Calculations on Zn substituting for Al in ScIn2AlN4 (R3m) (1 in 4) with DFT (PBEsol) yield a total magnetization of the cell of 0.925 μB and a highest spin moment of any atom of 0.128 μB. Calculations on LiVF₄ (No. 65) with PBEsol+DMFT yield a largest screened d-shell local moment in the paramagnetic phase of 1.967 μB and an instantaneous d-shell moment (maximum over sites) of 2.085 μB. With PET-OMat-S (machine-learned potential), we obtain for NaCaP(110) surface (No. 216) (film 19.0 angstroms in thickness) a specific surface energy of 0.55 J m-2. With rev-vdW-DF2, we obtain for the Ca_Sr defect (site 2 of 2) in Sr₅Cu₂O₈ (No. 139) (site fraction 1/15) (remark: doubtful: it includes the strain energy of another functional's geometry) an energy of substitution of -0.26 eV. Calculations on CoNi₁₃Ge₂ (No. 187) with HSE06 hybrid DFT yield a highest spin moment of any atom of 2.189 μB. With DFT (PBEsol), we obtain for FeB (No. 63) a volume of 7.7 Å³/atom. Experiment gives FeB (Pnma) a volume of 8.23 Å³/atom (300 K, diffraction). With r2SCAN meta-GGA, we obtain for SrCo₂Sb₂(101) surface (No. 139) (film 8.0 angstroms in thickness) a density of electronic states g(E) within roughly 0.2 eV on either side of the Fermi level of 0.623 states/eV per atom, a spin polarisation in the vicinity of the Fermi level of -15.86 % and a highest spin moment of any atom of 1.757 μB. Calculations on a slab cut parallel to the (100) plane of FeCo₂Pt (~7 Å thick, outermost Fe replaced by Ru) with DFT (PBEsol) yield a work function φ of 5.01 eV. Calculations on KCuH2 (I-42d) with r2SCAN meta-GGA yield a bulk modulus K of 37 GPa. With r2SCAN meta-GGA, we obtain for Y₂Rh₂Au(100) surface (No. 127) (film 3.6 angstroms in thickness) a work function φ of 3.27 eV. With r2SCAN meta-GGA, we obtain for Sc₃CuAl₂(101) surface (No. 123) (film 9.2 angstroms in thickness) a specific surface energy of 1.60 J m-2. With HSE06 hybrid DFT, we obtain for the (100) surface of Sr2Cu2ZnO2S2 (I4/mmm) (4.0 Å film) an E_vac − E_VBM of 2.72 eV. With mBEEF, we obtain for NbSe₄(100) surface (No. 124) (film 5.9 angstroms in thickness) (remark: doubtful) a density of electronic states g(E) within roughly 0.2 eV on either side of the Fermi level of 0.214 states/eV per atom. With HSE06 hybrid DFT, we obtain for In2S3 (Imm2) a theoretical direct band gap of 1.956 eV. Experimentally, In2S3 (β, I41/amd) has a smallest direct gap of 2.03 eV (300 K, optical). With PBEsol+DMFT, we obtain for LaCr2P2 (I4/mmm) a largest screened d-shell local moment in the paramagnetic phase of 0.973 μB, an instantaneous d-shell moment (maximum over sites) of 2.183 μB and a ratio of the quasiparticle effective mass to the band mass of 2.056. Calculations on I substituting for S (site 4 of 4) in V2TaMoS8 (P-6m2) (1 in 24) with r2SCAN+D3(BJ) yield an energy of substitution of 0.85 eV. Calculations on the neutral V_S defect (site 1 of 4) in Zr₂NbMoS₈ (No. 44) (24-atom host supercell, chemical potentials taken from the elemental phases) with rMS-RPBEl (remark: doubtful: it includes the strain energy of another functional's geometry) yield a defect formation energy of 2.32 eV. Calculations on TiNbSi₄ (No. 22) with DFT (PBEsol) yield a formation enthalpy of -0.67 eV per atom. With r2SCAN meta-GGA, we obtain for the neutral Ag_Y defect (next to 5 Ag and 3 Ga) in Y₄Ag₃Ga (No. 166) (simulation box of 32 atoms) a density of electronic states g(E) within roughly 0.4 eV on either side of the Fermi level of 0.683 states/eV per atom. Calculations on Sr₅CaO₆(010) surface (No. 12) (film 16.1 angstroms in thickness) with vdW-DF3-opt2 yield a theoretical E_gap of 1.54 eV. With r2SCAN meta-GGA, we obtain for the neutral V_Zr defect (11-fold site) in Zr₆ZnSb₂ (No. 157) (27-atom host supercell, chemical potentials taken from the elemental phases) a defect formation energy of 3.19 eV. With vdW-DF2, we obtain for a neutral Cs vacancy in CsBiSTe (R3m) (28-atom cell, from the pure elements) a defect formation energy of 3.04 eV. Calculations on CsHgBrI2 (P21/m) with r2SCAN meta-GGA yield an average distance between each I atom and its closest neighbour of 2.752 Å. With r2SCAN+SOC, we obtain for Au₂Ga₂Sb(0001) surface (No. 194) (film 19.2 angstroms in thickness) a work function φ of 4.23 eV.